First-principles data

GGA-PBEsol predicts that MgSiO3 (R32) (at 8 GPa) has a lowest optical phonon at the zone centre (negative if imaginary) of 234.6 cm⁻¹, a mean lattice thermal conductivity at 300 K of 22.78 W/(m K), a lattice thermal conductivity across the c axis at 300 K of 20.43 W/(m K), a lattice thermal conductivity along the c axis at 300 K of 27.48 W/(m K) and a mean lattice thermal conductivity at 300 K with a single isotope of each element of 23.09 W/(m K). Experimentally, MgSiO3 (enstatite, Pbca) at ambient pressure has a thermal conductivity of 4.5 W/(m K) (298 K, average of literature measurements, mostly 20-35 C), a thermal conductivity of 4.47 W/(m K) (293 K) and a thermal conductivity of 4.34 W/(m K) (293 K). HSE06 hybrid DFT gives Al5Ru (I4/mcm) (remark: doubtful: it includes the strain energy of another functional's geometry) a formation energy of -0.42 eV/atom. r2SCAN meta-GGA gives Na2Se4SnZn (I-42m) a formation energy of -0.86 eV/atom. LAK predicts that AgAuZr4 (P4/mmm) has a density of states within about 0.2 eV of the Fermi level of 0.437 states/eV per atom. HSE06+D3 gives AgNCO (Cmcm) (-2% biaxial strain in the (100) plane) (remark: doubtful: it relaxed to a cell whose proportions differ from the given one's by over 8%) a calculated band gap of 3.63 eV. In experiments on unstrained AgNCO (Cmcm), the optical gap is 4.0 eV (optical). GGA-PBEsol gives AgBr6Ca2Li (R3) (+4.5% uniaxial strain along [1-100], other dimensions held) an energy relative to the unstrained cell of 6.447 meV/atom and a uniaxial stress, positive in tension of 1.595 GPa. PET-OMAD-S (machine-learned potential) predicts that Zr3N4 (R-3m) (+1.6% biaxial strain in the (0001) plane, other dimensions held) has an energy relative to the unstrained cell of 10.90 meV/atom and a mean in-plane stress, positive in tension of 8.450 GPa. r2SCAN meta-GGA predicts that Na8SF6 (R-3) (remark: doubtful) has a hole mass (harmonic mean over directions) of 8.925 m_e. HSE06+D3(BJ) gives Al2NP (R3m) a calculated band gap of 0.33 eV. GGA-PBEsol gives RuTa2W4 (R-3m) an elastic constant C33 of 455.4 GPa, an elastic constant C44 of 132.1 GPa, a Poisson's ratio (Hill average) of 0.307, a longitudinal speed of sound in a polycrystal of 5.085 km/s, a transverse speed of sound in a polycrystal of 2.684 km/s and an elastic Debye temperature of 355.5 K. HSE06 hybrid DFT gives Ga2MgP4Si (I-42m) (on the lattice of MgGa2SiAs4) a calculated smallest direct gap of 1.882 eV. HSE06 hybrid DFT gives Y4HfZrN6 (C2/m) (-3.6% biaxial strain in the (001) plane) a lowest optical phonon at the zone centre (negative if imaginary) of 136.7 cm⁻¹. PBEsol+D3(BJ) gives MgCu2SnSe4 (I-4) a volume of 22.9 Å³/atom. MACE-MPA-0 (machine-learned potential) gives Ba3O6Ti2 (I4/mmm) a formation energy of -2.94 eV/atom. GGA-PBEsol predicts that SSe2Sn4Te (P2/m) has a formation energy of -0.39 eV/atom. HISS+SOC predicts that AgAlAu2 (Cm) (on the lattice of MgAu2Al) has a density of states within about 0.2 eV of the Fermi level of 0.248 states/eV per atom and a mean Fermi velocity of 11.46 10⁵ m/s. GGA-PBEsol predicts that BiLaO3 (R-3) has a calculated smallest direct gap of 2.719 eV. GGA-PBEsol predicts that TiHfNbC3 (Imm2) has a lowest optical phonon at the zone centre (negative if imaginary) of 182.1 cm⁻¹, an electron-phonon coupling constant λ of 0.488 and an electrons' mean free path at 300 K of 6.582 nm. HISS+SOC predicts that CdPb5S2Se4 (P1) (on the lattice of CdHg5S2Se4) has a calculated smallest direct gap of 0.770 eV. r2SCAN meta-GGA predicts that Au2BaCaZn2 (C2/m) has a density of states within about 0.4 eV of the Fermi level of 0.567 states/eV per atom. HSE06 hybrid DFT gives AlGaSSe2 (Cc) (-1.5% biaxial strain in the (001) plane) a calculated smallest direct gap of 3.275 eV, an energy relative to the unstrained cell of 2.745 meV/atom and a mean in-plane stress, positive in tension of -1.253 GPa. GW (G0W0 from HSE06) predicts that strontium hexafluoroplumbate(IV) (R-3) has a calculated smallest direct gap of 6.728 eV. revTPSS predicts that Al3V2 (C2/m) (+2% uniaxial strain along [001], other dimensions held) has a density of states within about 0.2 eV of the Fermi level of 0.395 states/eV per atom. DFT-LDA predicts that Rb2LiAlF6 (Fm-3m) has a volume of 12.1 Å³/atom. HSE06 hybrid DFT gives Ga4HfV2 (I4/mmm) a density of states within about 0.2 eV of the Fermi level of 0.275 states/eV per atom. r2SCAN meta-GGA predicts that Ba2La2O2Se3 (C2/m) has a density of 5.420 g/cm³, a mean distance to the nearest neighbour of 2.551 Å, a lattice constant a of 14.19 Å, a lattice constant b of 4.336 Å, a lattice constant c of 9.817 Å and a β of the conventional cell of 123.6 °. WC gives Cl2INa (P63/mmc) a calculated smallest direct gap of 1.218 eV. HSE06 hybrid DFT predicts that Ge4RuP4 (P1) (+3% biaxial strain in the (001) plane, other dimensions held) (remark: without LO-TO splitting) has a highest zone-center phonon of 402 cm-1. GGA-PBEsol predicts that CsNaS (P4/nmm) (remark: without LO-TO splitting) has a highest zone-center phonon of 217 cm-1. BEEF-vdW predicts that NbRh2Hg (I4/mmm) (+1% biaxial strain in the (001) plane) has a volume of 16.7 Å³/atom. GGA-PBEsol gives Mo2NiW (I4/mmm) a formation energy of 0.20 eV/atom. PBEsol+D3(BJ) gives Cl6CsSnTl (P312) an electron effective mass of 2.18 m_e.